Ag₅CuSn₂ (Pmm2), -4.5% uniaxial strain along [100] | DFT-PBE | computed VBM–CBM gap: 0.00 eV
NaCuCl₂ (R-3m) | PET-OMAD-S (machine-learned potential) | mean atomic volume: 18.3 Å³/atom
Au₆GaAlF₁₂ (R-3m), at 5 GPa | DFT-PBEsol | ΔV/V0: -5.072 %
TiV (R-3m) | MEAM (force field) | shear modulus (VRH average): 25.04 GPa | modulus of elasticity (Hill average): 69.78 GPa | structural energy difference relative to the P-6m2 form: 37.47 meV atom⁻¹ | ν (Hill average): 0.394 | vL (polycrystal): 5.337 km/s | transverse sound velocity vt of the polycrystalline aggregate: 2.236 km/s
Fe₂IrPd₃Ni₂ (Pmmm) | MACE-MPA-0 (machine-learned potential) | minimum optical phonon frequency ω_min at the Γ point (imaginary modes negative): 93.70 cm⁻¹
Pb2SeTe (P3m1) | DFT-PBEsol | mean atomic volume: 38.6 Å³/atom
TiMoN₂ (P6₃/mmc) | DFT (LDA) | mean atomic volume: 9.5 Å³/atom
ordered Sn₀.₇₅Si₀.₂₅O₂ (Immm), Immm order | rigid-ion Morse (force field) | mean atomic volume: 11.1 Å³/atom
HfZrCl8 (P-1), -3.6% biaxial strain in the (100) plane | HSE06@PBE | computed smallest valence-to-conduction band gap at the same k-point: 5.113 eV
ordered Cd₀.₂Zn₀.₈S (R3m) | DFT-PBE | mean atomic volume: 21.3 Å³/atom
Co4Pd3Ni (Amm2), -3% biaxial strain in the (001) plane | DFT-PBEsol | electronic DOS in a window of about ±0.2 eV centered on the Fermi energy: 0.972 states/eV per atom | spin polarization near the Fermi level: -69.78 % | maximum site-projected spin moment: 1.799 Bohr magnetons | avg. in-plane stress (+ = tension): -10.70 GPa
Ta8CN7 (Pm), +3% uniaxial strain along [100] | DFT-r2SCAN | mean atomic volume: 13.2 Å³/atom
W3MoS4Se4 (P3m1) | PBE+D3(BJ) | ΔEf: -0.78 eV atom⁻¹
boron nitride, 2D form, +1% biaxial strain in its plane | DFT-PBE | minimum optical phonon frequency ω_min at the Γ point (imaginary modes negative): 803.4 cm⁻¹
ordered Hg₀.₅Zn₀.₅S (R3m), +1% biaxial strain in the (0001) plane | DFT (LDA) | mean atomic volume: 22.0 Å³/atom
Nb₄C₃N (Pm-3m) | DFT-PBE | density: 7.854 g/cm³ | mean nearest-neighbour distance: 2.234 Å | cell length a: 4.467 Å | average of the 6 shortest interatomic distances from the Nb site: 2.234 Å
Ag₃AsSe₄ (I-42m) | vdW-DF-C09 | ΔEf: 0.06 eV atom⁻¹
Cd₃CuSn₂O₈ (Pm) | DFT-PBE | maximum site-projected spin moment: 0.673 Bohr magnetons
Ru4Ge3C (R3), +1.5% uniaxial strain along [0001] | optB88-vdW | mean atomic volume: 14.3 Å³/atom
Ga₂AlSb₃ (P3m1) | GW (G0W0@PBE) | computed VBM–CBM gap: 0.86 eV
Ru₃IrO₈ (Cmmm), +1% biaxial strain in the (010) plane | DFT-PBE | mean atomic volume: 10.9 Å³/atom
AuCuIn₈ (C222), -1.5% biaxial strain in the (001) plane | PET-OMat-S (machine-learned potential) | ΔE vs. the undeformed cell: 1.947 meV atom⁻¹ | avg. in-plane stress (+ = tension): -0.819 GPa
WReS₆ (P4/mmm) | PET-MAD-S 1.6 (machine-learned potential) | elastic stiffness c44: 14.18 GPa
CdSiCl₆, 2D form | SCAN | computed VBM–CBM gap: 4.30 eV
aluminium trifluoride (Pm-3m) | PET-MAD-S 1.6 (machine-learned potential) (remark: without LO-TO splitting) | top zone-centre optical mode: 668 cm⁻¹
ordered Zr₁.₅Ti₁.₅Hg (R32), +2% biaxial strain in the (10-10) plane | vdW-DF-C09 | mean atomic volume: 19.3 Å³/atom
Na3As (P63/mmc) | DFT-r2SCAN | mean atomic volume: 24.7 Å³/atom [observed: volume = 25.17 Å³/atom (diffraction)]
PbGe₄Si₇ (Cm) | GFN1-xTB (tight binding) | mean atomic volume: 24.1 Å³/atom
ZnHgSeTe (R3m) | PET-OMat-S (machine-learned potential) | B0: 41 GPa
In3AlN4 (Pm), -1.5% biaxial strain in the (100) plane | GFN1-xTB (tight binding) | ΔE vs. the undeformed cell: 3.618 meV atom⁻¹ | avg. in-plane stress (+ = tension): -2.343 GPa
Mg2TiGeO6 (R3), at 5 GPa | DFT-PBEsol | mh* (harmonic average over directions): 1.531 m_e
diantimony trisulfide (R-3m) | PBE0 | computed VBM–CBM gap: 1.07 eV [observed: Sb2S3 (orthorhombic stibnite, Pnma): band gap = 1.7 eV (single crystal, optical absorption)]